First-principles data

HSE06@PBE predicts that CsRbSr2Cl6 in #38 (ε_biax = +1% in the (001) plane) has a calculated smallest direct gap of 6.585 eV. HSEsol predicts that Ga4AlP5 in #119 has a calculated smallest direct gap of 2.219 eV. LDA predicts that HfZr3Se8 in #215 has a calculated smallest direct gap of 0.362 eV. r2SCAN predicts that a two-dimensional structure of Al4TeSe2S has a calculated smallest direct gap of 1.919 eV. HSE06 gives AlBN2 in #12 a calculated smallest direct gap of 4.279 eV. rev-vdW-DF2 predicts that Mo4SeTe7 in #6 (ε_biax = -1.5% in the (001) plane) has a calculated smallest direct gap of 0.741 eV. GW (G₀W₀@PBE) predicts that SnO2 in P3121 has a calculated smallest direct gap of 3.423 eV. When SnO2 (P42/mnm) is measured, the band gap is 3.6 eV (n-type). HSE06@PBE gives Sb2Se3 in #62 (uniaxially strained by -1.5% along [010]) a calculated smallest direct gap of 1.232 eV. In experiments on unstrained Sb2Se3 (orthorhombic, Pnma), the smallest direct gap is 1.17 eV (298 K). GW (G₀W₀@PBE) predicts that anatase TiO2 in I41/amd has a calculated smallest direct gap of 3.927 eV. As measured, TiO2 (I41/amd) has a smallest direct gap of 3.5 eV (anatase). HSE06@PBE predicts that GaAl2BP4 in #6 (biaxially strained by +2% in the (001) plane, cell otherwise fixed) has a calculated smallest direct gap of 1.682 eV. PW91 predicts that rutile-type SiO2 has a calculated smallest direct gap of 4.986 eV. Experimentally, it has an optical gap of 8.75 eV (single crystal, 290 K, optical absorption threshold). HSE03 predicts that Sc3In2N5 in #139 has a calculated smallest direct gap of 1.494 eV.